DFT results

| compound | space group | system | observed | theory | volume [Å³ per atom] |
|---|---|---|---|---|---|
| Ni3Bi2S2 | I213, no. 199 | - | Ni3Bi2S2 (C2/m): volume 18.28 Å³/atom (diffraction) | r2SCAN | 18.2 |
| HfVF6 | Fm-3m, no. 225 | - | volume 16.25 Å³/atom (diffraction) | r2SCAN+U | 16.9 |
| LiScGe2O6 | C2/c, no. 15 | - | - | r2SCAN | 11.8 |
| Na2Ca3Si6O16 | P-1 | - | volume 12.95 Å³/atom (diffraction) | r2SCAN | 13.3 |
| rhombohedral K2Sn2O3 | R-3m, no. 166 | - | volume 21.28 Å³/atom (diffraction) | r2SCAN | 21.3 |
| Ta2VRu3 | P2/m, no. 10 | - | - | PBE | 15.3 |
| KBaW2O6 | P4/mmm, no. 123 | - | - | r2SCAN | 12.7 |
| YCoB2 | Pnma | - | - | r2SCAN | 11.5 |
| ScAuIn | P-62m | no spin | - | r2SCAN | 20.4 |
| Ca2Mg17 | R-3m, no. 166 | - | - | r2SCAN | 25.0 |
| NaEu3O2F3 | R3m, no. 160 | - | - | PBE | 16.4 |
| VSe2 (vanadium(IV) selenide) | P-3m1, no. 164 | - | - | PBE | 22.7 |
| Sr2TaN3 | Cmc21 | - | Sr2TaN3 (C2/c): volume 17.68 Å³/atom (diffraction) | r2SCAN | 18.8 |
| A-type dieuropium trioxide | - | - | Eu2O3 (Ia-3): volume 16.05 Å³/atom (diffraction) | r2SCAN+rVV10 | 14.2 |
| NaSrCl3 | R-3, no. 148 | - | - | r2SCAN+rVV10 | 28.3 |
| BiFeO3 | Pbam | - | BiFeO3 (R3c): volume 12.48 Å³/atom (diffraction) | PBE+U | 13.6 |
| Y4BiO4Br | Cmme, no. 67 | - | - | r2SCAN | 19.4 |
| PdVTe | I-4m2 | - | - | r2SCAN | 21.2 |
| CsMgAlF6 | Imma, no. 74 | - | - | PBE | 14.8 |
| La4Eu3Rh4Te5 | R-3m, no. 166 | - | - | PBE | 29.9 |
| NaMnF3 (sodium trifluoromanganate) | Cmcm, no. 63 | - | NaMnF3 (Pnma): volume 12.76 Å³/atom (diffraction) | r2SCAN+U | 12.3 |
| ScCu4Au | P63mc, no. 186 | - | - | r2SCAN | 13.7 |
| LaSn2 | I41/amd, no. 141 | - | - | PBE | 29.4 |
| CmBO3 | P21/m, no. 11 | - | - | r2SCAN+rVV10 | 11.9 |
| Ti2W3As4 | P42/m, no. 84 | - | - | r2SCAN | 17.3 |
| Ca2Ni3O6 | C2/m, no. 12 | - | - | r2SCAN | 11.0 |
| Si4As2Te3 | P-3 | - | - | r2SCAN+rVV10 | 29.9 |
| zinc-blende mercury monoxide | - | NM calculation | HgO (Imm2): volume 16.13 Å³/atom (diffraction) | PBE | 18.5 |
| Cu4V2O9 | P1 | - | - | r2SCAN | 12.2 |
| PbCdSe2 | Pnma | - | - | r2SCAN+rVV10 | 27.1 |
| RbAgBi2Se4 | Cmc21, no. 36 | - | - | r2SCAN+rVV10 | 29.5 |
| CsNa2Pb2Cl7 | I4/mmm, no. 139 | - | - | r2SCAN | 30.9 |